ceria (CeO$_{2}$) (space group Fm$\bar{3}$m) by r2SCAN (remark: doubtful) → electron effective mass m* 3.43 m_0
rock-salt barium sulfide (space group Fm$\bar{3}$m), +1% biaxial strain in the (001) plane by GW (G0W0 from PBE) → calculated minimum direct energy gap 3.656 eV [measured: unstrained BaS (NaCl type, Fm-3m): smallest direct gap = 3.94 eV (single crystal, 2 K, direct gap at X point)]
RhAg$_{3}$ (space group Pm$\bar{3}$m) by rSCAN (remark: doubtful: it includes the strain energy of another functional's geometry) → mixing enthalpy (reference states: Rh and Ag, both in space group Fm$\bar{3}$m) 215.1 meV/atom
L12 Ag3Au (space group Pm-3m) by PET-OMAD-S (machine-learned potential) → volume per atom 16.6 A^3/atom
cubic potassium tantalate, -1.2% biaxial strain in the (001) plane by r2SCAN → volume per atom 12.5 A^3/atom [measured: unstrained KTaO3 (Pm-3m): volume = 12.69 Å³/atom (298 K, diffraction)]
rock-salt sodium bromide by PBE → polycrystalline shear modulus in the Voigt-Reuss-Hill approximation 11.30 GPa, VRH Young's modulus 28.41 GPa, stiffness matrix element C11 38.56 GPa, stiffness matrix element C12 9.92 GPa, stiffness matrix element C44 9.64 GPa [measured: shear modulus = 11 GPa (cubic, polycrystal, 293 K), Young's modulus = 29 GPa, C11 = 39.7 GPa (cubic, single crystal, 300 K), C12 = 9.95 GPa (single crystal, 240 K), C44 = 10.15 GPa (NaCl type, single crystal, 298 K, adiabatic)]
HgCd$_{2}$S$_{3}$ (space group Imm2) by LDA → volume per atom 24.5 A^3/atom
VMoC$_{2}$ (space group P$\bar{3}$m1) by PBEsol → 300 K lattice-scattering resistivity in the basal plane 34.03 uOhm cm, c-axis resistivity due to electron-phonon scattering at room temperature 34.04 uOhm cm, λ$_{ep}$ 0.830, electronic MFP λ$_{e}$ (T = 300 K) 2.415 nm
Ga4P3As (space group P-4m2) by GW (G0W0 from PBE) → calculated E$_{gap}$ 1.89 eV [measured: GaP0.75As0.25 (alloy, F-43m): band gap = 2.12 eV (300 K, indirect, single-crystal epitaxial film, optical measurement)]
CaScSiH (space group P3m1), on the lattice of CaAlSiH by PBEsol → mean nearest-neighbour (NN) spacing 2.256 angstrom, average distance from the Sc site to its first coordination shell 2.100 angstrom
CsCl-type PdMg (space group Pm$\bar{3}$m) by r2SCAN → DOS near E$_{F}$ (about ±0.2 eV) 0.427 states/eV per atom, average band velocity magnitude at E$_{F}$ 8.357 10⁵ m/s, orientationally averaged unscreened plasma frequency 7.771 eV, mean ρ$_{0}$ × λ over crystal directions 8.155 10⁻¹⁶ Ω m²
MgCd$_{2}$S$_{3}$ (space group Imm2) by PET-OMAD-S (machine-learned potential) → bulk modulus B 58 GPa